Simulation summary

## SnGeSSe (space group #160)
DFT (LDA) results
remark: doubtful: it includes the strain energy of another functional's geometry
E$_f$: -0.3 eV atom⁻¹

## luzonite-type InGa$_3$P$_4$
DFT-PBE results
E$_f$: -0.4 eV atom⁻¹

## β-GaS, atomically thin sheet, 1 layer
HSE06@PBE results
calculated smallest valence-to-conduction band gap at the same k-point: 3.666 eV
measured: bulk GaS (P63/mmc): smallest direct gap = 2.92 eV (modulated reflectance at room temperature)

## TlPb, (11$\bar{2}$0) thin film, about 10 Å thick ({110} on the underlying cubic axes), with In for the outermost Pb
DFT-PBE results
density of states within about 0.2 eV of the Fermi energy: 0.523 states/eV per atom

## SrMg$_2$Bi$_2$ (11$\bar{2}$0) (space group #164), 4.8 Å film
DFT-PBEsol results
calculated VBM–CBM gap: 1.3 eV

## ZrTiVN$_3$ (11$\bar{2}$0) (space group #156), 6.1 Å film
DFT (r2SCAN) results
calculated VBM–CBM gap: 0.0 eV

## wurtzite MgTe (space group P63mc), (11-20) surface, 20.5 Å film
PBE+D3(BJ) results
remark: doubtful: it includes the strain energy of another functional's geometry
E$_{surf}$: 0.4 J/m2

## ZnSiN$_2$ (space group #156)
DFT (r2SCAN) results
cell parameter a: 3.044 Å
lattice parameter c: 5.221 Å
mass density: 4.814 g/cm^3
average distance from each atom to its closest neighbor: 1.776 Å
shortest interatomic distance: 1.644 Å

## AlCu (space group R-3m), (10-10) surface, 5.6 Å film
PET-MAD-S 1.6 (machine-learned potential) results
E$_{surf}$: 1.3 J/m2

## Ta$_2$VCN$_2$ (010) (space group #38), 18.1 Å film
MACE-MPA-0 (machine-learned potential) results
E$_{surf}$: 2.7 J/m2

## Sc2Ge2Te5 (space group P-3m1), neutral Ge-on-Sc antisite, 36-atom cell, from the pure elements
PET-OMAD-S (machine-learned potential) results
remark: doubtful: it includes the strain energy of another functional's geometry
defect formation enthalpy ΔH$_f$: 2.6 eV

## ullmannite NiSbS (001), 11.7 Å film
DFT-PBEsol results
E$_{surf}$: 0.6 J/m2

## SnSiO$_4$ (100) (space group #31), 4.4 Å film
DFT (r2SCAN) results
ionization potential: 7.0 eV

## TiVW$_2$N$_2$ (space group #44)
PET-OMAD-S (machine-learned potential) results
min. optical phonon freq. at Γ (imag. as negative): 128.2 1/cm

## CaSb$_2$ (010) (space group #11), 8.6 Å film
WC results
remark: doubtful
E$_{vac}$ − E$_F$: 3.6 eV

## hexagonal Ti$_3$Sn (0001), 9.5 Å film
DFT-PBE results
density of states within about 0.2 eV of the Fermi energy: 1.530 states/eV per atom

## ilmenite LiNbO$_3$ (0001), 4.7 Å film
r²SCAN+rVV10 results
E$_{surf}$: 0.5 J/m2

## LiBC$_5$ (space group #38)
rSCAN results
density of states within about 0.4 eV of the Fermi energy: 0.022 states/eV per atom

## Ta3Nb (space group Fm-3m)
DFT-PBEsol results
bulk modulus B: 202 GPa

## Al$_3$BP$_4$ (space group #215)
hybrid DFT (HSE06) results
calculated VBM–CBM gap: 1.8 eV

## PbSe (space group #63), atomically thin sheet, 3 layers
DFT (LDA) results
calculated smallest valence-to-conduction band gap at the same k-point: 0.897 eV
measured: bulk PbSe (rocksalt, Fm-3m): smallest direct gap = 0.29 eV (300 K)

## KVSe$_2$ (001) (space group #15), 10.4 Å film
optB88-vdW results
density of states within about 0.2 eV of the Fermi energy: 0.752 states/eV per atom

## Zr2Ti3N5 (space group C2/m), (100) surface, 9.0 Å film
DFT-PBE results
E$_{surf}$: 2.6 J/m2

## Al3PSb2 (space group Imm2), (100) surface, 8.4 Å film
LAK results
CBM depth below vacuum: 4.0 eV